Simulation summary

We ran PBEsol on BiTa3N4O4 (#8) (remark: doubtful) and found that its mh* (harmonic average over directions) is 1.139 m_e.

We ran PBEsol on CsLu2CAs (P4mm) (remark: without LO-TO splitting) and found that its top zone-centre optical mode is 370 cm^-1.

When Ga3InSe2S2 (#156) (+1.5% uniaxial strain parallel to [1-100]) is calculated with r2SCAN+D4, the energy relative to the unstrained structure is 1.520 meV/atom and the tension-positive uniaxial stress is 1.327 GPa.

When PbZrSr2O6 (#225) is calculated with r²SCAN, the CBM effective mass is 0.38 m_e.

When HgAuPd2 (#225) is calculated with LDA, the density of electronic states g(E) within roughly 0.2 eV on either side of the Fermi level is 0.295 states/eV per atom and the avg. Fermi velocity vF is 8.102 10⁵ m/s.

When CuPt-ordered GaInP2 (ε_biax = +3% in the (0001) plane) is calculated with PBE+D3(BJ) (remark: without LO-TO splitting), the top zone-centre optical mode is 347 cm^-1. Measurements on unstrained GaInP2 (alloy, F-43m) find a highest zone-centre phonon of 372 cm⁻¹ (infrared transmission).

When Pd is calculated with PBEsol, the elastic stiffness c44 is 74.46 GPa, the Poisson's ratio (Hill) is 0.385, the polycrystalline longitudinal sound velocity is 4.745 km/s, the shear sound speed (polycrystalline) is 2.054 km/s and the Debye temperature derived from elastic moduli is 283.1 K. In the lab, it shows a C44 of 71.73 GPa (single crystal, 300 K), a Poisson's ratio of 0.39 (fcc, 298 K, annealed), a longitudinal speed of sound of 4.54 km/s (fcc, 293 K), a transverse speed of sound of 1.958 km/s (298 K, quasi-isotropic) and a Debye temperature of 273 K.

We ran PBEsol on an isolated sheet of PtS2 (with the lattice vectors of PtSe2) and found that its calculated band gap Eg is 1.35 eV.

We ran PET-MAD-S 1.6 (machine-learned potential) on a sheet of WSSe (+1.6% biaxial strain in its plane) and found that its energy relative to the unstrained structure is 8.149 meV/atom and its mean normal membrane stress (tension positive) is 2.617 N/m.

When BiBa4Sb (#107) (under biaxial strain of -3% in the (001) plane, other dimensions fixed) is calculated with PBEsol (remark: doubtful), the density of electronic states g(E) within roughly 0.2 eV on either side of the Fermi level is 0.710 states/eV per atom.

When an isolated sheet of TaTe2 (in-plane strain: +1.5%, biaxial) is calculated with CHGNet 0.3.0 (machine-learned potential), the min. optical phonon freq. at Γ (imag. as negative) is 60.46 cm^-1.

When ZrHfO4 (#14) is calculated with LDA, the lattice constant a is 5.769 Å, the lattice constant b is 4.798 Å, the lattice constant c is 5.768 Å, the ρ is 7.513 g/cc, the average nearest-neighbor distance is 2.065 Å and the angle β between the conventional lattice vectors a and c is 112.5 deg.

We ran HSE06 on Ti2LaKO6 (#123) (with the lattice vectors of KLaHf2O6) and found that its calculated band gap Eg is 2.89 eV.

When HfCdRb2Se4 (#187) (ε_biax = +1.5% in the (0001) plane) is calculated with rev-vdW-DF2 (remark: doubtful), the density of electronic states g(E) within roughly 0.2 eV on either side of the Fermi level is 0.548 states/eV per atom.

When PdNiGe (#189) is calculated with SevenNet-l3i5 (machine-learned potential), the isotropic shear modulus μ (Hill approximation) is 31.83 GPa, the E_Hill is 89.34 GPa, the elastic stiffness c11 is 186.0 GPa, the elastic stiffness c12 is 122.9 GPa, the elastic stiffness c13 is 147.4 GPa and the elastic stiffness c33 is 185.2 GPa.

We ran PBEsol on SbSe2 (#15) and found that its calculated minimum direct band gap is 0.198 eV.

When CsCl-type RuZr is calculated with PBE, the density of electronic states g(E) within roughly 0.2 eV on either side of the Fermi level is 0.314 states/eV per atom.

When NaCsHI (#99) is calculated with WC, the calculated minimum direct band gap is 3.527 eV.

We ran PBEsol on Au5CuSn2 (Pmm2) and found that its ρ is 14.79 g/cc, its average nearest-neighbor distance is 2.778 Å, its lattice constant a is 4.521 Å, its lattice constant b is 5.916 Å, its lattice constant c is 5.399 Å and its mean bond length between the Au site and its 12 nearest neighbours is 2.951 Å.

When an isolated sheet of GeBiSbS4 (in-plane strain: +0.8%, biaxial) is calculated with LAK (remark: doubtful), the conduction band minimum below the vacuum level is 5.77 eV.

We ran PBEsol on Ru3LaSiSb (#187) (+0.8% uniaxial strain parallel to [1-100]) and found that its average transverse strain is -0.232 %.

We ran HSE06 on HgCdS2 (#115) (under biaxial strain of -2.25% in the (001) plane, other dimensions fixed) and found that its calculated band gap Eg is 1.00 eV.

We ran r2SCAN+rVV10 on ScBN2 (#187) (with the lattice vectors of AlBN2) and found that its density of electronic states g(E) within roughly 0.2 eV on either side of the Fermi level is 0.362 states/eV per atom and its avg. Fermi velocity vF is 2.637 10⁵ m/s.

When RuAl2 (Fddd) (+1% uniaxial strain along [100]) is calculated with PBEsol, the energy relative to the unstrained structure is 1.223 meV/atom and the tension-positive uniaxial stress is 3.054 GPa.